DFT results

crystal & symmetry & functional & result & experimental value \\
\hline
calcite-type scandium borate & - & Boltzmann equation in the hybrid HSE06 & coherence fraction κ_C/κ_L at 300 K (HSE06, BTE) 2.17 %; HSE06 anisotropy ratio (max/min) of the lattice thermal conductivity at 300 K 1.06; HSE06 lattice thermal conductivity along the least conductive direction at 300 K 17.74 W m⁻¹ K⁻¹; HSE06 average phonon linewidth-to-frequency ratio at 300 K 1.1 %; direction-averaged lattice thermal conductivity κ_lat at 300 K from the HSE06 phonon BTE 18.42 W m⁻¹ K⁻¹ & thermal conductivity = 23 W/(m K) (along c, 300 K, absolute steady-state longitudinal heat flow) \\
Lu4Hf3O12 & P-1 & Boltzmann equation in the hybrid HSE06 & coherence fraction κ_C/κ_L at 300 K (HSE06, BTE) 21.59 %; lattice thermal conductivity anisotropy ratio κ_max/κ_min at 300 K (BTE, HSE06) 1.40; HSE06 Boltzmann-transport lattice thermal conductivity κ_l along the poorest-conducting direction at 300 K 2.55 W m⁻¹ K⁻¹; HSE06 mean relative line width of the phonon modes at 300 K from the Peierls-Boltzmann equation 2.84 %; directionally averaged HSE06 κ_L at 300 K 3.02 W m⁻¹ K⁻¹ & - \\
Cd3V2O8 & C2/m & Boltzmann equation in the hybrid HSE06 & coherence fraction κ_C/κ_L at 300 K (HSE06, BTE) 15.35 %; lattice thermal conductivity anisotropy ratio κ_max/κ_min at 300 K (BTE, HSE06) 1.37; HSE06 Boltzmann-transport lattice thermal conductivity κ_l along the poorest-conducting direction at 300 K 2.13 W m⁻¹ K⁻¹; HSE06 average phonon linewidth-to-frequency ratio at 300 K 4.5 %; directionally averaged HSE06 κ_L at 300 K 2.49 W m⁻¹ K⁻¹ & - \\
Y3NbO7 & C2221 & Boltzmann equation in the hybrid HSE06 & coherence fraction κ_C/κ_L at 300 K (HSE06, BTE) 27.71 %; lattice thermal conductivity anisotropy ratio κ_max/κ_min at 300 K (BTE, HSE06) 1.33; HSE06 Boltzmann-transport lattice thermal conductivity κ_l along the poorest-conducting direction at 300 K 2.31 W m⁻¹ K⁻¹; HSE06 mean relative line width of the phonon modes at 300 K from the Peierls-Boltzmann equation 3.82 %; directionally averaged HSE06 κ_L at 300 K 2.6 W m⁻¹ K⁻¹ & - \\
Cu2Mg(PO4)2 & P1 & Boltzmann equation in the hybrid HSE06 & coherence fraction κ_C/κ_L at 300 K (HSE06, BTE) 4.06 %; HSE06 mean relative line width of the phonon modes at 300 K from the Peierls-Boltzmann equation 1.67 % & - \\
delafossite CuInO2 & R-3m & Boltzmann equation in the hybrid HSE06 & coherence fraction κ_C/κ_L at 300 K (HSE06, BTE) 0.32 %; lattice thermal conductivity anisotropy ratio κ_max/κ_min at 300 K (BTE, HSE06) 1.56; HSE06 Boltzmann-transport lattice thermal conductivity κ_l along the poorest-conducting direction at 300 K 26.80 W m⁻¹ K⁻¹; HSE06 mean relative line width of the phonon modes at 300 K from the Peierls-Boltzmann equation 1.14 %; directionally averaged HSE06 κ_L at 300 K 31.83 W m⁻¹ K⁻¹ & - \\
Zn2AlO2N & Cmc21 & Boltzmann equation in the hybrid HSE06 & coherence fraction κ_C/κ_L at 300 K (HSE06, BTE) 0.74 %; lattice thermal conductivity anisotropy ratio κ_max/κ_min at 300 K (BTE, HSE06) 1.12; HSE06 Boltzmann-transport lattice thermal conductivity κ_l along the poorest-conducting direction at 300 K 24.05 W m⁻¹ K⁻¹; HSE06 mean relative line width of the phonon modes at 300 K from the Peierls-Boltzmann equation 1.03 %; directionally averaged HSE06 κ_L at 300 K 25.84 W m⁻¹ K⁻¹ & - \\
SmInS3 & Pmc21 & Boltzmann equation in the hybrid HSE06 & coherence fraction κ_C/κ_L at 300 K (HSE06, BTE) 4.91 %; lattice thermal conductivity anisotropy ratio κ_max/κ_min at 300 K (BTE, HSE06) 2.38; HSE06 Boltzmann-transport lattice thermal conductivity κ_l along the poorest-conducting direction at 300 K 1.65 W m⁻¹ K⁻¹; HSE06 mean relative line width of the phonon modes at 300 K from the Peierls-Boltzmann equation 2.49 %; directionally averaged HSE06 κ_L at 300 K 2.8 W m⁻¹ K⁻¹ & - \\